| Formula | Space group | Method | Mean atomic volume [Å³ per atom] | expt. |
|---|---|---|---|---|
| tetragonal perovskite strontium tin oxide | - | DFT (r2SCAN) | 13.2 | SrSnO3 (Pnma): volume 13.13 Å³/atom (diffraction) |
| CaFe3O6 | C2/m | DFT (r2SCAN) | 12.1 | - |
| Ga(OH)F2 | P1 | r²SCAN+rVV10 | 9.3 | - |
| Ca3BiI3 | Pm-3m | DFT-PBE | 38.2 | - |